Formula; Symmetry; Case; experimental value; Method; Calculated band gap [eV]
InGa2S2Se; Cm; -; -; r2SCAN-L; 1.55
Mg2YAg; -; (110) film, about 7 Å thick, with Hg for the outermost Mg; -; HSE; 0.00
Hf2Fe3Sn(10-10) surface; P6_3/mmc; t_film = 13.1 Å; -; r²SCAN; 0.00
BiSb3Te6(100) surface; Imm2; t_film = 8.7 Å; bulk BiSb3Te6 (alloy, R-3m): band gap = 0.17 eV (FTIR absorption edge); GGA-PBEsol; 0.00
Y2Rh2Zn(010) surface; C2/c; t_film = 8.0 Å; -; SG4; 0.00
PtIn2; I4/mcm; -; -; HSEsol+SOC; 0.00
BaTa2O6 (barium metatantalate); C2/m; (010) facet, t_film = 7.8 Å; bulk BaTa2O6 (orthorhombic): band gap = 4.1 eV; HSE; 5.29
K2CaSn2S4(010) surface; C2/m; t_film = 4.0 Å; -; GGA-PBEsol; 1.52
Nb5MoC6; P-62m; -; -; HSE; 0.00
PbZnCd2SSe3; Pm; -; -; HSE; 2.02
SnZrBr6(11-20) surface; R-3; t_film = 10.2 Å; -; r²SCAN; 2.31
Hg2STe(110) surface; I-42d; t_film = 6.6 Å; -; r²SCAN; 1.06
MoSn5; I4/mcm; (100) surface, 10.7 Å film; -; GGA-PBEsol; 0.00
Ti3MoIr2(100) surface; Cmmm; t_film = 8.7 Å; -; GGA-PBEsol; 0.00
WCo2Pt; I-4m2; (100) surface, 3.7 Å film; -; PBEsol+SOC; 0.00
Cu2ZnSiSSe3(010) surface; Cm; t_film = 7.7 Å; -; HSEsol; 2.28